DFT results

| Crystal | Space group | Case | measured | Method | Remark | Result |
|---|---|---|---|---|---|---|
| Al3 As1 Ga1 P3 | No. 160 | - | - | HSE06 | - | elastic modulus C13 43.34 GPa; elastic modulus C33 172.2 GPa; elastic modulus C44 44.79 GPa; ν_VRH 0.255; HV (empirical estimate) 7.613 GPa; polycrystalline P-wave velocity 6.993 km/s |
| Ni3 Pd1 | No. 139 | - | - | r²SCAN | - | elastic modulus C13 164.1 GPa; elastic modulus C33 287.7 GPa; elastic modulus C44 111.1 GPa; largest on-site spin moment 0.873 μB; ν_VRH 0.314; polycrystalline P-wave velocity 5.667 km/s |
| Zr2VNiGe2 | P-4m2 | - | - | LDA | - | elastic modulus C13 105.3 GPa; elastic modulus C33 293.5 GPa; elastic modulus C44 67.67 GPa; largest on-site spin moment 0.311 μB; ν_VRH 0.300; polycrystalline P-wave velocity 5.895 km/s |
| Cu1 H6 Ir1 Li2 | No. 164 | - | - | SG4 | - | elastic modulus C13 0.59 GPa; elastic modulus C33 230.2 GPa; elastic modulus C44 1.57 GPa; ν_VRH 0.316 |
| CoAl4Ni2Cu | P4mm | - | - | r²SCAN | - | elastic modulus C13 130.9 GPa; elastic modulus C33 225.1 GPa; elastic modulus C44 131.7 GPa; largest on-site spin moment 0.778 μB; ν_VRH 0.273; polycrystalline P-wave velocity 6.842 km/s |
| Ca1 H1 Mg1 P1 | No. 166 | - | - | GGA-PBEsol | - | elastic modulus C13 27.52 GPa; elastic modulus C33 79.11 GPa; elastic modulus C44 43.80 GPa; ν_VRH 0.205; polycrystalline P-wave velocity 6.905 km/s; polycrystalline shear wave velocity 4.205 km/s |
| ordered In0.5Ga0.5S | No. 156 | at the lattice parameters of InGaSe2 | - | rev-vdW-DF2 | - | elastic modulus C13 0.97 GPa; elastic modulus C33 6.51 GPa; elastic modulus C44 5.21 GPa; ν_VRH 0.136 |
| Cr2 Ru1 | No. 164 | - | - | r²SCAN | doubtful | elastic modulus C13 76.29 GPa; elastic modulus C33 344.8 GPa; elastic modulus C44 59.53 GPa; largest on-site spin moment 2.704 μB; ν_VRH 0.326; polycrystalline P-wave velocity 5.346 km/s |
| table salt | No. 160 | - | NaCl (Fm-3m): longitudinal speed of sound = 4.63 km/s (298 K), transverse speed of sound = 2.607 km/s (295 K, Voigt-Reuss-Hill average of measured elastic constants); NaCl (cubic, Fm-3m): Poisson's ratio = 0.25 (polycrystal, 293 K) | GGA-PBEsol | - | elastic modulus C13 15.77 GPa; elastic modulus C33 17.12 GPa; elastic modulus C44 3.17 GPa; ν_VRH 0.438; polycrystalline P-wave velocity 3.515 km/s; polycrystalline shear wave velocity 1.169 km/s |
| Na2 Nb2 Se3 Te1 | No. 156 | - | - | GGA-PBEsol | - | elastic modulus C13 33.63 GPa; elastic modulus C33 105.7 GPa; elastic modulus C44 33.03 GPa; ν_VRH 0.241; polycrystalline P-wave velocity 4.431 km/s; polycrystalline shear wave velocity 2.587 km/s |
| TiWCo9Cu | R3m | - | - | r²SCAN | doubtful | elastic modulus C13 127.1 GPa; elastic modulus C33 371.5 GPa; elastic modulus C44 78.42 GPa; largest on-site spin moment 1.642 μB; ν_VRH 0.337; polycrystalline P-wave velocity 5.702 km/s |
| RbMgSb | P4/nmm | - | - | GGA-PBEsol | - | elastic modulus C13 13.20 GPa; elastic modulus C33 31.60 GPa; elastic modulus C44 9.89 GPa; ν_VRH 0.242; polycrystalline P-wave velocity 3.260 km/s; polycrystalline shear wave velocity 1.902 km/s |
| CrMoC2 | P-6m2 | - | - | HSE06 | - | elastic modulus C13 195.9 GPa; elastic modulus C33 930.2 GPa; elastic modulus C44 294.2 GPa; ν_VRH 0.221; polycrystalline P-wave velocity 9.727 km/s; polycrystalline shear wave velocity 5.822 km/s |
| As2 Au1 Cu1 Sr4 | No. 123 | - | - | r²SCAN | - | elastic modulus C13 16.86 GPa; elastic modulus C33 98.27 GPa; elastic modulus C44 21.62 GPa; ν_VRH 0.239; polycrystalline P-wave velocity 3.753 km/s; polycrystalline shear wave velocity 2.199 km/s |
| MnRu2Al3 | P4/mmm | - | - | GGA-PBEsol | - | elastic modulus C13 148.0 GPa; elastic modulus C33 267.2 GPa; elastic modulus C44 122.5 GPa; largest on-site spin moment 2.440 μB; E_MCA (positive: easy axis, negative: easy plane) -0.064 meV per atom; magnetocrystalline anisotropy energy per unit volume (positive values favor an easy axis) -0.784 MJ/m³ |
| Al4 B1 Ga1 P6 | No. 156 | - | - | GGA-PBEsol | - | elastic modulus C13 50.06 GPa; elastic modulus C33 197.2 GPa; elastic modulus C44 44.01 GPa; ν_VRH 0.272; HV (empirical estimate) 7.460 GPa; polycrystalline P-wave velocity 7.594 km/s |
| Co2 Fe2 Ga1 Ir2 Si1 | No. 115 | - | - | LDA | - | elastic modulus C13 242.8 GPa; elastic modulus C33 312.2 GPa; elastic modulus C44 101.2 GPa; largest on-site spin moment 2.757 μB; local orbital moment on the most magnetic species 0.092 μB; ν_VRH 0.368 |
| Al1 Co2 Ir2 Ti2 Zn1 | No. 115 | - | - | GGA-PBEsol | - | elastic modulus C13 204.6 GPa; elastic modulus C33 255.4 GPa; elastic modulus C44 122.5 GPa; largest on-site spin moment 0.567 μB; ν_VRH 0.365; polycrystalline P-wave velocity 5.295 km/s |
| Fe3 Ga1 Mn2 S8 | No. 166 | - | - | GGA-PBEsol | - | elastic modulus C13 60.26 GPa; elastic modulus C33 143.7 GPa; elastic modulus C44 33.21 GPa; largest on-site spin moment 3.444 μB; ν_VRH 0.318; polycrystalline P-wave velocity 5.373 km/s |
| Fe2 Ni9 Pb1 | No. 123 | - | - | GGA-PBEsol | - | elastic modulus C13 159.8 GPa; elastic modulus C33 262.0 GPa; elastic modulus C44 103.2 GPa; largest on-site spin moment 2.892 μB; ν_VRH 0.312; polycrystalline P-wave velocity 5.514 km/s |
| Au1 Sc2 | No. 139 | - | - | GGA-PBEsol | - | elastic modulus C13 69.00 GPa; elastic modulus C33 82.80 GPa; elastic modulus C44 47.79 GPa; ν_VRH 0.339; polycrystalline P-wave velocity 3.902 km/s; polycrystalline shear wave velocity 1.927 km/s |
| Al2 Co2 Ni1 | No. 160 | - | - | r²SCAN | - | elastic modulus C13 69.36 GPa; elastic modulus C33 340.3 GPa; elastic modulus C44 70.43 GPa; largest on-site spin moment 1.538 μB; ν_VRH 0.291; polycrystalline P-wave velocity 6.220 km/s |
| As1 Fe1 Nb1 | No. 189 | - | - | GGA-PBEsol | not the ground state | elastic modulus C13 182.2 GPa; elastic modulus C33 330.2 GPa; elastic modulus C44 107.4 GPa; largest on-site spin moment 0.465 μB; ν_VRH 0.317; polycrystalline P-wave velocity 6.287 km/s |
| Ba1 Pb1 Te2 | No. 123 | - | - | vdW-DF-C09 | - | elastic modulus C13 4.40 GPa; elastic modulus C33 92.36 GPa; elastic modulus C44 4.68 GPa; ν_VRH 0.305; polycrystalline P-wave velocity 2.929 km/s; polycrystalline shear wave velocity 1.552 km/s |
| Fe2 Ni9 Si1 | No. 123 | - | - | GGA-PBEsol | - | elastic modulus C13 182.9 GPa; elastic modulus C33 314.1 GPa; elastic modulus C44 142.6 GPa; largest on-site spin moment 2.881 μB; ν_VRH 0.299; polycrystalline P-wave velocity 6.483 km/s |
| As1 Li1 Sr1 | No. 194 | - | - | vdW-DF-C09 | - | elastic modulus C13 23.65 GPa; elastic modulus C33 66.25 GPa; elastic modulus C44 39.93 GPa; ν_VRH 0.168; polycrystalline P-wave velocity 4.845 km/s; polycrystalline shear wave velocity 3.061 km/s |
| Cs2 S4 U1 | No. 139 | - | - | HSE06 | - | elastic modulus C13 8.14 GPa; elastic modulus C33 30.05 GPa; elastic modulus C44 4.16 GPa; ν_VRH 0.289 |
| Co1 Ni1 Si1 | No. 129 | at the lattice parameters of RuCoSi | - | GGA-PBEsol | - | elastic modulus C13 133.0 GPa; elastic modulus C33 249.6 GPa; elastic modulus C44 5.86 GPa; largest on-site spin moment 0.349 μB; ν_VRH 0.426 |
| Ge1 Mn4 Nb2 Si1 | No. 123 | - | - | r²SCAN | doubtful: it relaxed to a cell whose proportions differ from the given one's by over 8% | elastic modulus C13 51.46 GPa; elastic modulus C33 237.8 GPa; elastic modulus C44 57.16 GPa; largest on-site spin moment 3.376 μB; ν_VRH 0.283; polycrystalline P-wave velocity 4.961 km/s |
| As2 B5 P1 Sb2 | No. 119 | - | - | r²SCAN | - | elastic modulus C13 64.75 GPa; elastic modulus C33 261.0 GPa; elastic modulus C44 134.1 GPa; ν_VRH 0.149; HV (empirical estimate) 17.72 GPa; polycrystalline P-wave velocity 7.318 km/s |
| Cd1 Hf1 Mg2 | No. 123 | at the lattice parameters of TiCdMg2 | - | HSE06 | - | elastic modulus C13 58.38 GPa; elastic modulus C33 133.3 GPa; elastic modulus C44 66.33 GPa; ν_VRH 0.364 |
| Hg1 Mg2 Te4 Zn1 | No. 160 | - | - | GGA-PBEsol | - | elastic modulus C13 27.40 GPa; elastic modulus C33 69.80 GPa; elastic modulus C44 11.58 GPa; ν_VRH 0.344; polycrystalline P-wave velocity 3.337 km/s; polycrystalline shear wave velocity 1.627 km/s |